| Crystal | Symmetry | Case | Functional | Remark | Result | measured |
|---|---|---|---|---|---|---|
| SnPtS4 | - | sheet, +3% uniaxial strain along a shortest lattice vector | DFT (LDA) | doubtful | directional harmonic mean hole mass ⟨1/m$_{h}$*⟩⁻¹ 0.491 m₀ | - |
| B2 CoFe | Pm-3m | -2.4% biaxial strain in the (001) plane | PET-OMat-S (machine-learned potential) | - | atomic volume 11.3 Å³/atom | unstrained CoFe (Pm-3m): volume 11.66 Å³/atom (diffraction) |
| Ru2NbVN4 | Cm | +1.2% biaxial strain in the (001) plane | DFT-PBE | - | longest Ru–X distance (X = first-shell neighbor) 2.353 angstrom; lattice strain perpendicular to the (001) planes -1.129 % | - |
| MnAl2O4 spinel | Fd-3m | -2.4% biaxial strain in the (001) plane | DFT-PBEsol | - | largest single-site spin moment (m$_{max}$) 3.791 μ_B; E(ε) − E(0) 9.311 meV per atom; mean in-plane normal stress in the tension-positive convention -6.384 GPa | unstrained MnAl2O4 (cubic, Fd-3m): ordered moment 3.91 μB (for Mn, 4.2 K) |
| chromium tungsten niobium carbide (CrW$_{2}$NbC$_{4}$) | Pmm2, No. 25 | - | DFT-PBEsol | - | atomic volume 10.1 Å³/atom | - |
| WReTe4 | P-6m2 | at 4 GPa | rev-vdW-DF2 | - | N(E) within ~0.2 eV of E$_{F}$ 0.625 states/eV per atom | - |
| AgCuAl2 | P-6m2 | +3% biaxial strain in the (10-10) plane, other dimensions held | DFT-PBEsol | - | average nearest-neighbor distance 2.656 angstrom; distance from aluminum to the closest atom in its first coordination shell 2.596 angstrom; longest Al–X distance (X = first-shell neighbor) 2.935 angstrom | - |
| bismuth selenide (BiSe) | P6$_{3}$/mmc, No. 194 | - | PBE+D3(BJ) | - | ρ$_{calc}$ 8.930 g/cm^3; average nearest-neighbor distance 3.052 angstrom; lattice parameter along the a axis 3.838 angstrom; c-axis lattice parameter 8.393 angstrom; minimum nearest-neighbour distance for Bi 3.052 angstrom | BiSe (nevskite, P-3m1): density 8.31 g/cm³ |
| ordered Ge$_{0.25}$Si$_{0.75}$O$_{2}$ | Fmm2, No. 42 | - | rSCAN | doubtful: it includes the strain energy of another functional's geometry | formation energy from the elements -2.59 eV/atom | - |
| wurtzite InN | P6$_{3}$mc, No. 186 | ε$_{biax}$ = +1.5% in the (0001) plane | GFN1-xTB (tight binding) | without LO-TO splitting | maximum zone-center phonon frequency (no LO-TO splitting) 423 cm⁻¹ | InN (F-43m): highest zone-centre phonon 457 cm⁻¹ (film, Raman scattering) |
| ordered Ca$_{0.5}$Sr$_{0.5}$TiO$_{3}$ | P4/mmm, No. 123 | external pressure of 6 GPa | GLLB-SC | doubtful | directional harmonic mean hole mass ⟨1/m$_{h}$*⟩⁻¹ 1.468 m₀ | - |
| ordered LiTa$_{0.5}$Nb$_{0.5}$O$_{3}$ | R3, No. 146 | - | PW91 | doubtful | effective mass of electrons 1.32 m₀ | - |